Computed values

Task: estimate the PBE result for rock-salt PbTe [Fm-3m] (remark: without LO-TO splitting).
Answer: top zone-centre optical mode 27 cm^-1
In the lab, it shows a highest zone-centre phonon of 31.46 cm⁻¹ (rocksalt, 296 K, inelastic neutron scattering).

Task: estimate the PBE+D3(BJ) result for TaWS$_2$Se$_2$ [P$\bar{6}$m2] (remark: without LO-TO splitting).
Answer: top zone-centre optical mode 408 cm^-1

Task: estimate the MACE-MPA-0 (machine-learned potential) result for Sc$_2$InAl$_2$N$_5$ [R$\bar{3}$m] (+2% axial strain in the [0001] direction) (remark: without LO-TO splitting).
Answer: top zone-centre optical mode 651 cm^-1

Task: estimate the MACE-MPA-0 (machine-learned potential) result for PbCdSe$_2$ [I4/mcm] (remark: without LO-TO splitting).
Answer: top zone-centre optical mode 161 cm^-1

Q: What does PET-OMAD-S (machine-learned potential) give for Si$_2$GeSn [P3m1] ((0001) in-plane biaxial strain of +1.5%) (remark: without LO-TO splitting)?
A: The top zone-centre optical mode is 367 cm^-1.

Q: What does MACE-MPA-0 (machine-learned potential) give for Li$_2$CaMgAsPO$_8$ [P3] (remark: without LO-TO splitting)?
A: The top zone-centre optical mode is 1055 cm^-1.

Q: What does PBE give for GeSi7 [Cmm2] (remark: without LO-TO splitting)?
A: The top zone-centre optical mode is 513 cm^-1.

Task: estimate the PBEsol result for Si-II (remark: without LO-TO splitting).
Answer: top zone-centre optical mode 342 cm^-1
In experiments on Si (Fd-3m), the highest zone-centre phonon is 523 cm⁻¹ (298 K, Raman scattering).

Task: estimate the SevenNet-0 (machine-learned potential) result for Ga$_2$NP [P3m1] (remark: without LO-TO splitting).
Answer: top zone-centre optical mode 448 cm^-1

Task: estimate the SevenNet-0 (machine-learned potential) result for HfSi$_2$GeO$_8$ [Cm] (remark: without LO-TO splitting).
Answer: top zone-centre optical mode 935 cm^-1

Q: What does rev-vdW-DF2 give for monoclinic InSe [C2/m] (remark: without LO-TO splitting)?
A: The top zone-centre optical mode is 206 cm^-1.
In the lab, InSe (gamma (layered), R3m) shows a highest zone-centre phonon of 227 cm⁻¹ (Raman).

Task: estimate the MACE-MPA-0 (machine-learned potential) result for In$_3$AlO$_6$ [R3] (-3.6% equibiaxial strain in (0001), other strain components zero) (remark: without LO-TO splitting).
Answer: top zone-centre optical mode 693 cm^-1